Simulation summary

compound & space group & case & observed & theory & result \\
\hline
hexagonal WC & P$\bar{6}$m2, hexagonal & (11$\bar{2}$0) surface plane, 5.8 Å film & - & PBE & average nearest-neighbor distance ⟨d$_{NN}$⟩ 2.102 Å; film thickness (nucleus to nucleus) 4.148 Å; shortest nearest-neighbor distance 2.045 Å \\
Ge2Si & I4/mmm & sheet, 3 layers & - & LDA & work function φ 4.7 eV \\
Fe$_5$Co$_2$ & C2/m, monoclinic & (110) surface plane, 7.7 Å film & - & PBEsol & surface energy 3.0 J/m² \\
InBeN & Cmce, orthorhombic & (001) surface plane, 5.0 Å film & - & PBEsol & CBM depth below vacuum 3.5 eV \\
W4S7Se & P3m1 & As substituting for S (site 7 of 7), 1 in 21 & - & r2SCAN+D3(BJ) & lattice parameter along the a axis 3.195 Å; c 24.76 Å; average bond length at the dopant site (3 nearest neighbors) 2.532 Å; change in average atomic volume -0.103 % \\
Li$_3$Ag & Fm$\bar{3}$m, cubic & (110) surface plane, 9.1 Å film & - & PBEsol & average nearest-neighbor distance ⟨d$_{NN}$⟩ 2.745 Å; film thickness (nucleus to nucleus) 7.447 Å; shortest nearest-neighbor distance 2.709 Å \\
scheelite LaNbO$_4$ & - & (001) surface plane, 11.5 Å film & LaNbO4 (C2/c): optical gap 4.35 eV (from a fit that allows for excitons, at an unstated temperature, by diffuse reflectance, on a powder) & PBEsol & calculated electronic band gap 3.9 eV \\
CuCrS$_2$ & R3m, rhombohedral & Cl substitutional on S (Cl$_{S}$) (6-fold site), 1 in 14 & - & PBE & average bond length at the dopant site (6 nearest neighbors) 2.819 Å; change in average atomic volume 1.379 % \\